Simulation summary

When Be2SnGeP4 [I-4] is calculated with HSE06 hybrid DFT, the computed least direct gap is 1.85 eV and the computed band gap with spin-orbit coupling is 1.59 eV. When BiScSe3 [P21/m] is calculated with HSE06 hybrid DFT, the computed least direct gap is 1.83 eV and the computed band gap with spin-orbit coupling is 0.75 eV. We ran HSE06 hybrid DFT on Sb2(SeO3)2(SeO4) [C2/c] and found that its computed least direct gap is 5.07 eV, its density is 4.08 g/cm³ and its energy above competing phases is 45 meV/atom. We ran HSE06 hybrid DFT on Zn3MnSe4 [P-43m] and found that its computed least direct gap is 2.47 eV. When X2-lutetium monosilicate [C2/c] is calculated with HSE06 hybrid DFT, the computed least direct gap is 6.25 eV. Measurements on it find an optical gap of 6.6 eV (8 K). When Cs3YF6 [I4/mmm] is calculated with HSE06 hybrid DFT, the computed least direct gap is 7.32 eV and the computed band gap with spin-orbit coupling is 7.25 eV. We ran HSE06 hybrid DFT on K4Zr5O12 [P-3m1] and found that its computed least direct gap is 4.64 eV. We ran HSE06 hybrid DFT on Mg2GaSbN4 [Pmn21] and found that its computed least direct gap is 2.64 eV. We ran HSE06 hybrid DFT on Sr2(O2)F2 [C2/m] and found that its computed least direct gap is 5.34 eV. When wolframite-type magnesium molybdate [P2/c] is calculated with HSE06 hybrid DFT, the computed least direct gap is 3.95 eV. When MgMoO4 (C2/m) is measured, the optical gap is 4.97 eV (the energy at which the edge's Urbach tails converge, from 100 to 500 K, by optical absorption, on a single crystal). We ran HSE06 hybrid DFT on CdAlSbTe [R3m] and found that its computed least direct gap is 1.62 eV and its density is 5.03 g/cm³. When BiMoO4 [P-1] is calculated with HSE06 hybrid DFT, the computed least direct gap is 1.92 eV. We ran HSEsol on Na2SiTe4 [P21/c] and found that its computed least direct gap is 1.67 eV, its density is 4.34 g/cm³ and its energy above competing phases is 35 meV/atom. When ZrWO4 [P-1] is calculated with HSE06 hybrid DFT, the computed least direct gap is 1.86 eV and the computed band gap with spin-orbit coupling is 1.55 eV. We ran HSE06 hybrid DFT on Hg3Te2Br2 [I213] and found that its computed least direct gap is 2.66 eV and its computed band gap with spin-orbit coupling is 2.47 eV. In the lab, it shows a band gap of 2.5 eV and a band gap of 2.7 eV (cubic). When Cu2ZnSiTe4 [I-4] is calculated with HSE06 hybrid DFT, the computed least direct gap is 1.48 eV. Measurements on Cu2ZnSiTe4 (stannite, I-42m) find a band gap of 1.47 eV (300 K, direct). We ran HSE06 hybrid DFT on K3Mg2H7 [I4/mmm] and found that its computed least direct gap is 4.86 eV. We ran r2SCAN meta-GGA on rock-salt calcium monosulfide and found that its computed least direct gap is 3.63 eV. Experiment gives it a smallest direct gap of 5.3 eV. When CsMnCrF6 [Imma] is calculated with r²SCAN+U, the computed least direct gap is 2.47 eV and the computed band gap with spin-orbit coupling is 2.44 eV. We ran HSE06 hybrid DFT on 1:2 ordered perovskite barium calcium tantalate and found that its computed least direct gap is 5.02 eV and its computed band gap with spin-orbit coupling is 4.78 eV. When Li3FeO3 [Pnma] is calculated with r²SCAN+U, the computed least direct gap is 3.22 eV. When CaLu2O4 [Pnma] is calculated with HSE06 hybrid DFT, the computed least direct gap is 5.35 eV. We ran HSE06+D3 on C15H8O2NF3 [Cc] and found that its computed least direct gap is 4.05 eV, its density is 1.58 g/cm³ and its energy above competing phases is 275 meV/atom. We ran HSE06 hybrid DFT on B1 calcium monoselenide and found that its computed least direct gap is 4.03 eV. Measurements on it find a smallest direct gap of 4.9 eV (NaCl type, single crystal, 2 K, direct gap at X point).